Computed values

At the r²SCAN level, the rhombohedral Mn₄Co₅Ga(011̄5) surface in R3̄m shows a specific surface energy of 2.18 J/m2.
According to vdW-DF-cx, trigonal InSb₂Se₃ in P3̄m1 has a crystal density of 6.19 g/cm³, an energy relative to competing phases of 9 meV per atom and a D(EF) of 0.05 per eV per atom.
According to r²SCAN, tetragonal BaCa₂Ti₂O₇ in I4/mmm has a formation energy from the elements of -3.37 eV/atom.
At the HSE level, Nd3Cu3Bi4 in I-43d (remark: 4f levels left out) shows a theoretical electronic band gap of 0.47 eV.
According to r²SCAN, the hexagonal Y₂FeRh₃(101̄0) surface in P6₃/mmc has a specific surface energy of 1.74 J/m2.
At the r2SCANh level, triclinic LaBi₃Ni₄O₁₂ in P1 shows a max. atomic moment of 1.56 μ_B, a magnetization of 0.21 T and an energy gain of the FM state over the most stable alternative spin configuration of 3 meV per magnetic atom.
In experiments on LiFe6Ge4 (R-3m), the volume is 13.13 Å³/atom (diffraction). At the r²SCAN level, rhombohedral LiFe₆Ge₄ in R3̄m shows a cell volume per atom of 13.1 Å³/atom.
According to r2SCAN+rVV10, the monoclinic AgInTeSe(110) surface in Cc has a specific surface energy of 0.42 J/m2.
According to derived from VASP (r2SCAN) and from the RPA on formation and cohesion (on r2SCAN's orbitals), cubic Ti₆PtSb in Pm3̄ has a formation energy difference (RPA − DFT) of 0.043 eV/atom.
In the lab, CsVO3 (Pbcm) shows a volume of 19.11 Å³/atom (diffraction). At the HSE level, orthorhombic CsVO₃ in Pbcm shows a cell volume per atom of 22.1 Å³/atom.
According to r²SCAN, the monoclinic Li₂Ta₃N₅(001) surface in C2/m has a specific surface energy of 1.38 J/m2.
According to r²SCAN, the trigonal Sr₂(CN₂)F₂(011̄2) surface in P3̄m1 has a specific surface energy of 0.55 J/m2.
At the r²SCAN level, Sr3SnI2 in Immm shows a bulk modulus of 21 GPa.
According to r²SCAN, tetragonal Fe₁₁Co₅ in P4/mmm has a formation energy from the elements of -0.15 eV/atom.
According to r²SCAN, hexagonal K₂NaAs in P6₃/mmc has a magnetization M of 0.00 μB/atom.
At the r²SCAN level, Cu3SiO4 in I-42m shows a crystal density of 5.34 g/cm³, an energy relative to competing phases of 144 meV per atom, an E_coh per atom of 4.84 eV/atom and a D(EF) of 0.61 per eV per atom.